Computed values

B2 AlRu / PET-OMat-S (machine-learned potential) / Hill shear modulus 95.93 GPa / Young's modulus (Voigt–Reuss–Hill average) 247.2 GPa / c<sub>11</sub> 282.4 GPa / c<sub>12</sub> 151.3 GPa / c<sub>44</sub> 123.8 GPa / Poisson's ratio (Hill) 0.289; vs expt.: shear modulus 106 GPa (polycrystal, experimental column of Table 8), Young's modulus 267 GPa (B2), Poisson's ratio 0.28 (polycrystal, experimental column of Table 8)
Ni<sub>3</sub>P (trinickel phosphide) [#221] / DFT (PBE) / calculated bandgap 0.00 eV; vs expt.: Ni3P (I-4): band gap 0 eV (a metal, no gap)
ferroelectric lithium niobate [#161] / WC / calculated bandgap 3.48 eV; vs expt.: band gap 4.09 eV (UV absorption edge)
K<sub>2</sub>CO<sub>3</sub> (dipotassium carbonate) [#194], ε_[0001] = +3%, uniaxial / DFT (PBEsol) / average high-frequency dielectric constant 2.258 / orientationally averaged refractive index in the long-wavelength limit 1.503 / Δn (n<sub>e</sub> − n<sub>o</sub>) -0.140; vs expt.: unstrained K2CO3 (monoclinic): refractive index 1.531 (at 589 nm, single index listed)
KSr<sub>2</sub>AsI<sub>2</sub> [#187] / DFT (PBEsol) (remark: without LO-TO splitting) / highest optical phonon frequency at Γ 176 cm⁻¹
Pd<sub>2</sub>CoNi [#225], under an applied pressure of 6 GPa / SCAN / calculated bandgap 0.00 eV
CsBe<sub>2</sub>BO<sub>3</sub>F<sub>2</sub> [#155] / DFT (PBE) / lowest q = 0 optical phonon frequency ν<sub>opt</sub> (minus sign if imaginary) 66.43 cm⁻¹ / average high-frequency dielectric constant 2.274 / orientationally averaged refractive index in the long-wavelength limit 1.508 / Δn (n<sub>e</sub> − n<sub>o</sub>) -0.067; vs expt.: size of the birefringence 0.064 (at 400 nm)
Mg<sub>2</sub>TiSiO<sub>6</sub> [#148], ordered, space group R-3, 0% unlike pairs / DFT-LDA (remark: doubtful: it includes the strain energy of another functional's geometry) / relative energy E<sub>rel</sub> (reference: R3 ordering) -0.100 meV per atom
W4Mo [C2/m], +0.8% biaxial strain in the (100) plane / PET-OMat-S (machine-learned potential) / total energy per atom referenced to zero strain 3.215 meV per atom / mean in-plane stress (negative in compression) 3.914 GPa
Li<sub>3</sub>Ga [#225], ε_[111] = -1%, uniaxial / DFT-LDA / N(E) within ~0.2 eV of E<sub>F</sub> 0.405 states/eV per atom / mean magnitude of the group velocity on the Fermi surface 7.934 10⁵ m/s
GdNi<sub>9</sub>As<sub>5</sub> [#194] / PBE+U / lattice parameter a 6.729 angstrom / lattice parameter c 11.04 angstrom
In3GaS4 [Cmmm] / MACE-MPA-0 (machine-learned potential) / V/N 22.4 Å3/atom
As2AlB3N6 [P3m1], at 4 GPa / PBE+D3(BJ) / V/N 10.0 Å3/atom
Sc3InAl2N6 [Cm] / SevenNet-l3i5 (machine-learned potential) / lowest q = 0 optical phonon frequency ν<sub>opt</sub> (minus sign if imaginary) 99.56 cm⁻¹
cubic perovskite BTO, relaxed at 4 GPa from Pm-3m / rigid-ion Morse (force field) / V/N 12.5 Å3/atom; vs expt.: BaTiO3 (Pm-3m) at ambient pressure: volume 13.14 Å³/atom (298 K, diffraction)
ZnGe<sub>2</sub>SiO<sub>5</sub> [#156] / r²SCAN+rVV10 / V/N 12.7 Å3/atom
Ti<sub>2</sub>Nb<sub>3</sub>MoN<sub>6</sub> [#8] / DFT (PBE) / V/N 10.3 Å3/atom
V<sub>3</sub>Mn [#65], ε_[001] = +1.2%, uniaxial / PET-OMAD-S (machine-learned potential) / V/N 12.2 Å3/atom
CdZn2SSe2 [Cm], +0.5% uniaxial strain along [100] / Stillinger-Weber (force field) / V/N 23.4 Å3/atom
LiZr<sub>2</sub>NiIn [#65], -1% biaxial strain parallel to (001) / DFT (PBE) / lattice parameter a 10.03 angstrom / lattice parameter b 10.32 angstrom / lattice parameter c 3.543 angstrom / ρ<sub>calc</sub> 6.573 g/cm3 / average nearest-neighbor distance 2.635 angstrom / shortest center-to-vertex distance in the Zr coordination polyhedron 2.562 angstrom
Co<sub>2</sub>PdNi [#187] / DFT (PBEsol) / N(E) within ~0.2 eV of E<sub>F</sub> 1.073 states/eV per atom / mean magnitude of the group velocity on the Fermi surface 3.028 10⁵ m/s / spin polarization around the Fermi energy -69.47 % / maximum site-projected spin moment 1.872 μB
Mo [Im-3m], at 6 GPa / DFT (PBEsol) / V/N 15.1 Å3/atom; vs expt.: Mo (Im-3m) at ambient pressure: volume 15.58 Å³/atom (diffraction)
ordered Sn<sub>0.375</sub>Si<sub>0.625</sub> [#156], cell parameters taken from Ge<sub>3</sub>Si<sub>5</sub> / DFT (PBEsol) / N(E) within ~0.2 eV of E<sub>F</sub> 0.117 states/eV per atom
Mg2AlTaO6 [Fm-3m] / AM05 / lowest q = 0 optical phonon frequency ν<sub>opt</sub> (minus sign if imaginary) -303.3 cm⁻¹
KNbO<sub>3</sub> (potassium niobate) [#38], initial space group Amm2 / DFT (r2SCAN) (remark: doubtful: it includes the strain energy of another functional's geometry) / relative energy vs. the P4mm polymorph -1.60 meV per atom
Pd<sub>3</sub>Au<sub>3</sub>Sn<sub>2</sub> [#166] / DFT (PBEsol) / N(E) within ~0.2 eV of E<sub>F</sub> 0.379 states/eV per atom
CsCl-type ZrRu, under an applied pressure of 20 GPa / DFT (PBEsol) (remark: without LO-TO splitting) / highest optical phonon frequency at Γ 228 cm⁻¹
ordered Sn<sub>0.5</sub>Ge<sub>0.5</sub>Se<sub>0.5</sub>Te<sub>0.5</sub> [#160], ε_[0001] = +1%, uniaxial / vdW-DF-cx / total energy per atom referenced to zero strain 0.297 meV per atom / σ (uniaxial, tension positive) 0.380 GPa
Ge2Si [C2/m] / DFT (PBE) / V/N 22.7 Å3/atom
MgCdZn2O4 [Pmm2], -1% biaxial strain in the (100) plane / DFT-LDA (remark: doubtful) / static dielectric constant ε<sub>0</sub> 9.2
Ba<sub>3</sub>VCr<sub>2</sub>O<sub>9</sub> [#194] / DFT (r2SCAN) / calculated gap between occupied and unoccupied bands at the sampled k-points (may overestimate the band gap, reported as 0 below 0.1 eV) 0.00 eV
ordered Mg<sub>0.375</sub>Zn<sub>0.625</sub>O [#156], applied [11-20]–[0001] shear of +3% / DFT (PBEsol) / electron band mass 0.23 m_0